calomel (mercurous chloride); rVV10; formation energy -0.7 eV per atom [experimental value: formation enthalpy = -63.3 kcal/mol for Hg2Cl2 (298 K)]
LuNi [Pnma, #62]; HSE06+D3; lattice constant a 6.551 Å; lattice constant b 4.208 Å; lattice constant c 5.141 Å
dicalcium cuprate (Ca2CuO3) [Immm, #71]; HSEsol; elastic constant C33 291 GPa; elastic constant C44 122 GPa; elastic constant C66 44.2 GPa
lanthanum oxytelluride (La2O2Te) [I4/mmm, #139]; DFT (PBEsol); lattice constant a 4.082 Å; lattice constant c 12.963 Å [experimental value: a = 4.123, c = 13.096 Å (diffraction)]
spinel CdFe2O4 [Fd-3m]; BLYP; lattice constant a 8.875 Å [experimental value: a = 8.69 Å (cF56)]
boron carbide (B4C) [Cm, #8]; DFT-LDA; lattice constant a 8.674 Å; lattice constant b 5.539 Å; lattice constant c 4.989 Å; cell angle β 118.70 degrees
PrFe4P12 [Im-3]; revTPSS; lattice constant a 7.743 Å [experimental value: a = 7.815 Å (X-ray diffraction)]
wurtzite-derived zinc silicon nitride; AM05; volume 10 Å³ per atom